{"formula": "AlGa3O4", "sg": "C2", "xc": "r2SCAN", "G_Hill [GPa]": 55.61, "polycrystalline Young's modulus (Hill) [GPa]": 142.3, "maximum zone-centre vibrational frequency of the computational cell [cm⁻¹]": 699.1, "E_mix (ref. GaO and AlO, both Immm) [meV atom⁻¹]": -30.18, "VRH Poisson's ratio": 0.280, "polycrystalline P-wave velocity [km/s]": 6.222}
{"formula": "Li3Au4", "sg": "Immm, no. 71", "xc": "PET-MAD-S 1.6 (machine-learned potential)", "G_Hill [GPa]": 26.39, "polycrystalline Young's modulus (Hill) [GPa]": 70.64, "VRH Poisson's ratio": 0.339, "polycrystalline P-wave velocity [km/s]": 2.965, "polycrystalline transverse sound velocity [km/s]": 1.465, "elastic Debye temperature θD [K]": 195.9}
{"formula": "PtTi2Se6", "sg": "P-31m, no. 162", "xc": "vdW-DF2", "G_Hill [GPa]": 12.61, "polycrystalline Young's modulus (Hill) [GPa]": 32.90, "second-order elastic constant C11 [GPa]": 82.80, "second-order elastic constant C12 [GPa]": 27.25, "second-order elastic constant C13 [GPa]": 12.10, "second-order elastic constant C33 [GPa]": 27.24}
{"formula": "HgP2", "sg": "P43212, no. 96", "xc": "PET-MAD-S 1.6 (machine-learned potential)", "G_Hill [GPa]": 26.21, "polycrystalline Young's modulus (Hill) [GPa]": 67.52, "second-order elastic constant C11 [GPa]": 78.47, "second-order elastic constant C12 [GPa]": 38.21, "second-order elastic constant C13 [GPa]": 39.15, "second-order elastic constant C33 [GPa]": 89.70}
{"formula": "SnRbSe2S", "sg": "P-1, no. 2", "xc": "PBEsol", "G_Hill [GPa]": 6.34, "polycrystalline Young's modulus (Hill) [GPa]": 16.57, "VRH Poisson's ratio": 0.306}
{"formula": "GaHf4Si", "sg": "I422, no. 97", "xc": "PET-MAD-S 1.6 (machine-learned potential)", "G_Hill [GPa]": 77.35, "polycrystalline Young's modulus (Hill) [GPa]": 189.0, "second-order elastic constant C11 [GPa]": 209.5, "second-order elastic constant C12 [GPa]": 78.78, "second-order elastic constant C13 [GPa]": 63.81, "second-order elastic constant C33 [GPa]": 189.4}
{"formula": "chalcopyrite GaAgSe2", "xc": "PBEsol", "G_Hill [GPa]": 18.55, "polycrystalline Young's modulus (Hill) [GPa]": 50.50, "second-order elastic constant C11 [GPa]": 79.06, "second-order elastic constant C12 [GPa]": 53.80, "second-order elastic constant C13 [GPa]": 52.13, "second-order elastic constant C33 [GPa]": 70.97, "experiment": "C11 = 80.1 GPa (inelastic neutron scattering), C12 = 51.6 GPa (inelastic neutron scattering), C13 = 52.6 GPa (inelastic neutron scattering), C33 = 70.7 GPa (inelastic neutron scattering)"}
{"formula": "AuPtRh2Mg4", "sg": "R-3m, no. 166", "xc": "MACE-MPA-0 (machine-learned potential)", "G_Hill [GPa]": 42.31, "polycrystalline Young's modulus (Hill) [GPa]": 112.4, "second-order elastic constant C11 [GPa]": 189.3, "second-order elastic constant C12 [GPa]": 78.85, "second-order elastic constant C13 [GPa]": 59.31, "second-order elastic constant C33 [GPa]": 204.2}
{"formula": "GaCu2Hf2", "sg": "P4/mbm, no. 127", "xc": "MACE-MPA-0 (machine-learned potential)", "G_Hill [GPa]": 42.32, "polycrystalline Young's modulus (Hill) [GPa]": 113.0, "second-order elastic constant C11 [GPa]": 171.9, "second-order elastic constant C12 [GPa]": 67.37, "second-order elastic constant C13 [GPa]": 101.9, "second-order elastic constant C33 [GPa]": 142.2}
{"formula": "In3AlSc2Te8", "sg": "C2/m, no. 12", "xc": "PET-MAD-S 1.6 (machine-learned potential)", "G_Hill [GPa]": 15.20, "polycrystalline Young's modulus (Hill) [GPa]": 40.70, "maximum zone-centre vibrational frequency of the computational cell [cm⁻¹]": 237.7, "E_mix (ref. ScIn2Te4 and ScAl2Te4, both Imma) [meV atom⁻¹]": -3.128, "VRH Poisson's ratio": 0.339, "polycrystalline P-wave velocity [km/s]": 3.409}
{"formula": "NiRuY2", "sg": "P4/mmm, no. 123", "xc": "PBEsol", "G_Hill [GPa]": 47.51, "polycrystalline Young's modulus (Hill) [GPa]": 124.2, "second-order elastic constant C11 [GPa]": 200.3, "second-order elastic constant C12 [GPa]": 50.01, "second-order elastic constant C13 [GPa]": 72.85, "second-order elastic constant C33 [GPa]": 177.2}
{"formula": "W8Ta", "sg": "I4/mmm, no. 139", "xc": "EAM (force field)", "G_Hill [GPa]": 145.1, "polycrystalline Young's modulus (Hill) [GPa]": 373.6, "second-order elastic constant C11 [GPa]": 474.9, "second-order elastic constant C12 [GPa]": 203.5, "second-order elastic constant C13 [GPa]": 201.4, "second-order elastic constant C33 [GPa]": 476.7}
{"formula": "Sn2Au3", "sg": "Fdd2, no. 43", "xc": "PET-OMat-S (machine-learned potential)", "G_Hill [GPa]": 12.31, "polycrystalline Young's modulus (Hill) [GPa]": 35.16, "VRH Poisson's ratio": 0.428, "polycrystalline P-wave velocity [km/s]": 2.776, "polycrystalline transverse sound velocity [km/s]": 0.986, "elastic Debye temperature θD [K]": 119.6}
{"formula": "Sr3Au2In7", "sg": "C2/m", "xc": "PET-MAD-S 1.6 (machine-learned potential)", "G_Hill [GPa]": 20.68, "polycrystalline Young's modulus (Hill) [GPa]": 54.07, "VRH Poisson's ratio": 0.307, "polycrystalline P-wave velocity [km/s]": 3.133, "polycrystalline transverse sound velocity [km/s]": 1.652, "elastic Debye temperature θD [K]": 184.1}
{"formula": "Pt3Mg4", "sg": "R-3m, no. 166", "xc": "PET-OMAD-S (machine-learned potential)", "G_Hill [GPa]": 38.79, "polycrystalline Young's modulus (Hill) [GPa]": 102.7, "second-order elastic constant C11 [GPa]": 158.3, "second-order elastic constant C12 [GPa]": 81.70, "second-order elastic constant C13 [GPa]": 62.80, "second-order elastic constant C33 [GPa]": 148.9}
{"formula": "Ni3B", "sg": "I-4, no. 82", "xc": "SevenNet-0 (machine-learned potential)", "G_Hill [GPa]": 53.23, "polycrystalline Young's modulus (Hill) [GPa]": 148.2, "second-order elastic constant C11 [GPa]": 270.7, "second-order elastic constant C12 [GPa]": 228.1, "second-order elastic constant C13 [GPa]": 185.0, "second-order elastic constant C33 [GPa]": 316.8}